First-principles data

hybrid DFT (HSE06) predicts that Ru2MoNb3 (space group Cmmm) (remark: without LO-TO splitting) has a maximum zone-center phonon frequency (no LO-TO splitting) of 260 cm⁻¹.
MACE-MPA-0 (machine-learned potential) predicts that LaZrNi4Ga2 (space group P-6m2) has an E_form of -0.52 eV per atom.
r2SCAN+D3(BJ)-ATM predicts that YBiV2O8 (space group I-4m2) has an ε(0) of 21.4.
hybrid DFT (HSE06) gives Ba2CsO6At (space group R-3) a calculated Eg (direct) of 3.453 eV, a hole conductivity effective mass (directional harmonic mean) of 1.785 m_0, a Voigt–Reuss–Hill shear modulus of 18.38 GPa, an aggregate Young's modulus Y (VRH) of 48.31 GPa, a C11 of 86.50 GPa and a C12 of 39.70 GPa.
Measurements on CoGe (Ni3Sn4 type, C2/m) find a density of 8.24 g/cm³ (pycnometric). DFT (r2SCAN) gives cobalt monogermanide (space group Pnma) an a of 5.352 Å, a b lattice parameter of 3.146 Å, a lattice parameter c of 6.094 Å, a density ρ of 8.516 g/cm^3, a mean NN distance of 2.324 Å and a shortest Co–neighbor distance in the first coordination shell of 2.324 Å.
SevenNet-l3i5 (machine-learned potential) predicts that AlFe2Zr2 (space group Immm) (+3% uniaxial strain along [100], other dimensions held) has a lowest optical phonon frequency at Γ (imaginary shown as negative) of 128.9 cm⁻¹.
DFT (r2SCAN) predicts that Mo3VTi4C4 (space group R3m) has a D(E) averaged from about 0.4 eV below to about 0.4 eV above EF of 0.769 states/eV per atom.
DFT (r2SCAN) gives TaCaGe (space group P4/nmm) an E_form of -0.49 eV per atom.
hybrid DFT (HSE06) predicts that In2Sn3AgAu2 (space group P-4m2) has a D(E) averaged from about 0.2 eV below to about 0.2 eV above EF of 0.366 states/eV per atom.
vdW-DF2 gives ordered Sc0.2Ga0.6In0.2N (space group Imm2) a volume per atom of 11.6 Å^3/atom.
DFT-PBEsol gives ScGaAl2N4 (space group R3m) (+2.25% biaxial strain in the (0001) plane, other dimensions held) a calculated bandgap energy of 2.45 eV.
DFT-PBEsol predicts that Au2Nb (space group P6/mmm) has a D(E) averaged from about 0.4 eV below to about 0.4 eV above EF of 0.346 states/eV per atom.
hybrid DFT (HSE06) predicts that Hf3NbRu2Zn2 (space group I4mm) has a calculated bandgap energy of 0.00 eV.
hybrid DFT (HSE06) gives Sc3SbTe2 (space group Immm) a calculated bandgap energy of 0.00 eV.
OFR2 predicts that fluorite-type Sn2Pt (space group Fm-3m) (-2.4% biaxial strain in the (110) plane) has a D(E) averaged from about 0.2 eV below to about 0.2 eV above EF of 0.335 states/eV per atom, an average Fermi velocity of 8.489 10⁵ m/s, a strain energy Es of 11.09 meV per atom and a ⟨σ∥⟩ (tension positive) of -2.863 GPa.
MACE-MPA-0 (machine-learned potential) predicts that SrPb2SnTe4 (space group P4/mmm) has a C44 of 11.42 GPa, a Hill-averaged Poisson ratio of 0.275, a vL (polycrystal) of 3.120 km/s, a polycrystalline transverse sound velocity of 1.739 km/s and an elastic Debye temperature θD of 175.5 K.
hybrid DFT (HSE06) predicts that Mo4WNb (space group P3m1) has a calculated bandgap energy of 0.00 eV.
Stillinger-Weber (force field) predicts that ordered Hg0.6Zn0.4S (space group Imm2) (remark: without LO-TO splitting) has a maximum zone-center phonon frequency (no LO-TO splitting) of 437 cm⁻¹.
hybrid DFT (HSE06) gives Zr6MoSn (space group Pm-3) a volume per atom of 21.6 Å^3/atom.
When unstrained BaWO4 (I41/a) is measured, the highest zone-centre phonon is 925 cm⁻¹ (spontaneous Raman). DFT-PBEsol predicts that tetragonal barium tungstate (+1% biaxial strain in the (001) plane) (remark: without LO-TO splitting) has a maximum zone-center phonon frequency (no LO-TO splitting) of 916 cm⁻¹.
BEEF-vdW gives Zn3Pt3Zr2Hf (space group Amm2) an E_form of -0.77 eV per atom.
HSE12s predicts that MoRu2Ni (space group P4/mmm) has a D(E) averaged from about 0.2 eV below to about 0.2 eV above EF of 0.400 states/eV per atom and an average Fermi velocity of 7.104 10⁵ m/s.
HISS predicts that CoNi3F4Br4 (space group Cm) (remark: not the ground state) has a calculated bandgap energy of 4.20 eV.
optB86b-vdW predicts that Nb3Mn2Pd (space group P4/mmm) has a volume per atom of 15.0 Å^3/atom.